DFT results

In3GaTe2Se2 in Cm, #8, freestanding sheet, number of layers: 2 / LDA / calculated smallest direct gap 0.763 eV
Mg3P2 in P-3m1, #164, (0001) slab, film thickness 13.0 Å / HSE06 / calculated smallest direct gap 2.609 eV; vs experiment: bulk Mg3P2 (Ia-3): band gap = 1.6 eV (approximate value)
BiSbSe2Te in R3m, #160 / GGA-PBEsol / calculated smallest direct gap 0.511 eV; vs experiment: BiSbSe2Te (alloy, R-3m): band gap = 0.16 eV (300 K, onset of infrared transmittance)
MgCd4SSe4 in Imm2, #44, (100) slab, film thickness 8.5 Å / GGA-PBEsol / calculated smallest direct gap 1.543 eV
LuScSbBi, (11-20)-cut slab, roughly 9 Å in thickness, outermost Bi sites occupied by P / HSEsol / calculated smallest direct gap 1.035 eV
LiGaS2 in Pmn2_1, #31, (100) slab, film thickness 13.3 Å / HSE06@PBE / calculated smallest direct gap 3.471 eV; vs experiment: bulk LiGaS2 (Pna21): band gap = 3.93 eV (300 K, optical absorption)
corundum-type In2O3 in R-3c, (0001) surface, 7.4 Å film / PBE+D3(BJ) / calculated smallest direct gap 1.596 eV; vs experiment: bulk In2O3 (cubic, Ia-3): band gap = 2.8 eV (direct)
InGaSSe in R3m, sheet, 1 layer / r2SCAN+rVV10 / calculated smallest direct gap 1.717 eV
anatase TiO2 in I41/amd, (110) surface, 6.6 Å film / PBEsol+U / calculated smallest direct gap 2.453 eV; vs experiment: bulk TiO2 (anatase, I41/amd): smallest direct gap = 3.5 eV
Hg2SiO4 in Fddd, #70, freestanding sheet, 1-layer slab / HSE06@PBE / calculated smallest direct gap 4.577 eV
chalcopyrite ZnGeP2 in I-42d, #122, (110) slab, film thickness 7.8 Å / HSE03 / calculated smallest direct gap 1.603 eV; vs experiment: bulk ZnGeP2 (I-42d): smallest direct gap = 2.34 eV (300 K, reflectance spectra)
β-Ga2Se3 in Cc, (010) surface, 5.8 Å film / PBE0@PBE / calculated smallest direct gap 3.299 eV; vs experiment: bulk Ga2Se3 (β, Cc): band gap = 1.98 eV (300 K, electrical)
TiSiO4 in Cmmm, #65, (100) slab, film thickness 15.6 Å / GGA-PBEsol / calculated smallest direct gap 0.918 eV
monoclinic Ag2CO3, (001) slab, film thickness 14.8 Å / GGA-PBEsol / calculated smallest direct gap 0.868 eV
KCaCO3F in P-6m2, #187, (11-20) slab, film thickness 12.9 Å / HSE06 / calculated smallest direct gap 5.510 eV
R-Nb2O5 / GGA-PBEsol / calculated smallest direct gap 2.999 eV; vs experiment: Nb2O5 (orthorhombic T-phase, Pbam): band gap = 3.42 eV (powder, UV-vis spectroscopy)
CdCl2 in R-3m, #166, freestanding sheet, number of layers: 2 / HSE06@PBE / calculated smallest direct gap 5.030 eV; vs experiment: bulk CdCl2 (R-3m): band gap = 6.4 eV (single crystal, near-normal-incidence reflectance)
fluorite SrF2 in Fm-3m, (110) surface, 8.0 Å film / HSE06@PBE / calculated smallest direct gap 7.564 eV
2H-SnS2 in P-3m1 / HSE06@PBE / calculated smallest direct gap 2.571 eV; vs experiment: smallest direct gap = 2.88 eV (CdI2 type, single crystal, forbidden direct transitions, optical absorption)
wulfenite (PbMoO4) in I4_1/a, #88, (001) slab, film thickness 9.0 Å / HSE06@PBE / calculated smallest direct gap 3.921 eV
zincblende GaAs in F-43m, #216, (110) slab, film thickness 18.1 Å / HSE06@PBE / calculated smallest direct gap 1.459 eV; vs experiment: bulk GaAs (sphalerite, F-43m): band gap = 1.42 eV (298 K)
Sn2SiGe3 in P3m1, #156, (11-20) slab, film thickness: 6.3 Å, termination: H / GGA-PBEsol / calculated smallest direct gap 1.366 eV
scheelite ZrGeO4, (001) slab, film thickness 10.5 Å / GGA-PBE / calculated smallest direct gap 3.923 eV
tetragonal PbWO4 / MS2 / calculated smallest direct gap 3.262 eV; vs experiment: band gap = 3.9 eV (scheelite)
1T-PtSe2 in P-3m1, sheet, 1 layer / GGA-PBEsol / calculated smallest direct gap 1.546 eV
beta-Sn3N4 / GGA-PBEsol (remark: doubtful: the gap is so narrow that the bands may be crossed or inverted) / calculated smallest direct gap 0.079 eV; vs experiment: Sn3N4 (γ, spinel, Fd-3m): band gap = 1.6 eV (direct, approximate)
CdZnS2 in R3m, #160, (11-20) slab, film thickness 7.9 Å / vdW-DF-cx / calculated smallest direct gap 2.002 eV
rutile SnO2 in P4_2/mnm, #136 / revPBE / calculated smallest direct gap 1.078 eV; vs experiment: band gap = 3.6 eV (300 K, optical)
LiSbF2Br2 in Pmn2_1, #31, (100) slab, film thickness 3.9 Å / PBE0@PBE / calculated smallest direct gap 4.841 eV
BiGaTa2Se8 in P2, #3, freestanding sheet, number of layers: 2 / PBE+D3(BJ) / calculated smallest direct gap 0.802 eV
monoclinic InGaO3 in C2/m, #12 / r2SCANh / calculated smallest direct gap 3.254 eV; vs experiment: band gap = 3.3 eV (β-Ga2O3 type, approximate)
MoSeTe in P6_3mc, #186 / HSE06 / calculated smallest direct gap 1.821 eV